At the r2SCAN level, ordered Cd₀.₆Zn₀.₁Hg₀.₃Se₀.₂Te₀.₈ (C2) shows a volume per atom of 33.3 Å³/atom.
According to PBEsol, Mo₂Ti (Fmmm) has a DOS within ~0.2 eV of EF of 1.061 states/eV per atom and a Fermi-surface average of vF of 4.497 10⁵ m/s.
At the HSE06+D3(BJ) level, an atomically thin sheet of ordered GaTe₀.₅Se₀.₅ (remark: doubtful: it includes the strain energy of another functional's geometry) shows a ΔE_mix vs. isostructural 2D GaTe and 2D GaSe of 13.58 meV atom⁻¹.
According to PBE, CuMnZn₂ (P4/mmm) has a bulk elastic modulus of 111 GPa.
At the PET-MAD-S 1.6 (machine-learned potential) level, ordered Ga₀.₅Al₀.₅N (Pmc2₁) shows a volume per atom of 10.9 Å³/atom.
At the vdW-DF level, the (11-20) surface of 3R-CaSi2 (R-3m) (5.7 Å film) shows a vacuum work function of 3.45 eV.
At the PBE level, a (100) slab of ordered W₀.₅Mo₀.₅GeSi (C2/m) (8.1 Å thick layer) shows a DOS within ~0.2 eV of EF of 0.668 states/eV per atom.
According to PBE, a neutral Ni vacancy (V_{Ni}) (site 2 of 2) in MgNiO₂ (C2/m) (24-atom host supercell) (remark: doubtful) has a total magnetization of the cell of 4 μB and a highest spin moment of any atom of 1.462 μB.
According to PET-OMat-S (machine-learned potential), Au₄Ti (I4/m) has a formation energy per atom of -0.31 eV atom⁻¹.
At the rVV10 level, GeSb₂Se₂Te₂ (Cm) shows a volume per atom of 30.0 Å³/atom.
According to SevenNet-l3i5 (machine-learned potential), a (001) slab of CoPt (P2/m) (6.5 Å thick layer) has a γ_surf of 2.00 J m⁻².
According to HSE06@PBE, a (101̄0) slab of AlInO₃ (P6₃/mmc) (11.3 Å thick layer) has a CBM depth below vacuum of 3.91 eV.
According to PBEsol, ordered FeGe₀.₅Si₀.₅ (Pmn2₁) has a formation energy per atom of -0.29 eV atom⁻¹.
According to PET-OMat-S (machine-learned potential), NbP₃Ta₂ (P6̄2m) (remark: without LO-TO splitting) has a highest-frequency Γ mode without LO–TO splitting of 382 cm-1.
In the lab, Cu2Sb (P4/nmm) shows a volume of 16.28 Å³/atom (diffraction). According to MACE-MPA-0 (machine-learned potential), Cu2Sb (P4/nmm) has a volume per atom of 16.5 Å³/atom.
According to PBE+D3(BJ), a neutral Se vacancy (V_{Se}) in a sheet of GeSSe (36-atom host supercell) (remark: doubtful) has a vacuum work function of 5.11 eV.
According to HSE06@PBE, a (010) slab of Be₃SSe₂TeZn (Cm) (7.6 Å thick layer) has a theoretical band gap of 2.75 eV.
According to PBE, a neutral O vacancy (V_{O}) (site 4 of 5) in ordered Mg₀.₂Zn₀.₈O (R3m) (30-atom supercell, referenced to the pure elements) has a formation energy of 3.67 eV.
According to AM05, a (010) slab of ordered Ga₀.₈Al₀.₂As (Cm) (4.1 Å thick layer) has an ionization potential of 5.20 eV.
According to PBE, N-site C (C_{N}) (site 2 of 2) in AlN₃Sc₂ (Immm) (with 16.7% carbon) (remark: doubtful) has a total magnetization of the cell of 0.175 μB and a highest spin moment of any atom of 0.044 μB.
At the r2SCAN level, a neutral Hf vacancy (V_{Hf}) (site 1 of 3) in CHf₅N₄ (R3̄m) (30-atom host supercell) shows an average outward movement of the atoms coordinating the defect site of 0.117 Å and a largest host-atom relaxation distance of 0.125 Å.
According to PBE, NbSi₄Ti (F222) has a DOS within ~0.4 eV of EF of 0.279 states/eV per atom.
At the PBE level, Al₂B₃GaN₃P₃ (P31m) shows a unit-cell edge length a of 5.515 Å, a unit-cell edge length c of 5.357 Å, a density ρ of 3.425 g cm⁻³, a mean nearest-neighbour distance of 1.780 Å and a smallest interatomic separation of 1.597 Å.
At the r2SCAN+D3(BJ) level, Mo₂S₈TaW (Cm) shows a formation energy per atom of -1.09 eV atom⁻¹.
As measured, Mg0.5Zn0.5O (alloy) has a band gap of 4.5 eV (film). According to PBE0@PBE, a (110) slab of ordered Mg₀.₅Zn₀.₅O (P4/mmm) (4.3 Å thick layer) (remark: doubtful: the step to a band edge, which was taken from another method's bands, may not hold here) has a theoretical band gap of 3.57 eV.
At the revPBE level, the (100) surface of Hf4AuCu (C2/m) (5.7 Å film) shows a vacuum work function of 3.07 eV.
According to PBEsol, K-site Ca (Ca_{K}) (10-fold site) in As₂CdK₄ (R3̄m) (site fraction 1/16) has a substitutional energy of -0.19 eV.
According to MACE-MPA-0 (machine-learned potential), OsRuTi₂ (Fm3̄m) has an energy relative to the composition-weighted average of TiOs and TiRu in their Pm3̄m forms of 0.786 meV atom⁻¹.
According to PBEsol, a film with its surfaces parallel to the (0001) planes of Pb₃Sn (with a thickness of about 11 Å) has a DOS within ~0.2 eV of EF of 0.548 states/eV per atom.
According to HSE03, a (112̄0) slab of Al₃As₂P (P3m1) (9.9 Å thick layer) has a CBM depth below vacuum of 4.53 eV.
At the PBEsol level, a (100) slab of AgInSe₂ (P4/nmm) (7.9 Å thick layer) shows a γ_surf of 0.43 J m⁻².
At the PBE+D3 level, ordered Ba₀.₅Sr₁.₅OI₂ (Cm) (remark: doubtful) shows a hole effective mass (harmonic mean over directions) of 1.076 m0.